Computed values

r2SCAN+rVV10 gives ordered Cs0.8K0.2Br (space group R-3m) a calculated density of 3.63 g/cc, an energy relative to competing phases of 40 meV per atom and a cohesion energy of 3.15 eV per atom.
DFT-r2SCAN gives Mn10Ir16P3 (space group P4/mmm) a ΔEf of -0.45 eV per atom.
DFT-r2SCAN predicts that SiAsH (space group P213) has a mean atomic volume of 17.4 Å3/atom.
Measurements on SrCrO4 (P21/c) find a volume of 14.26 Å³/atom (diffraction). DFT-r2SCAN gives SrCrO4 (strontium chromate) (space group P6222) a mean atomic volume of 18.4 Å3/atom.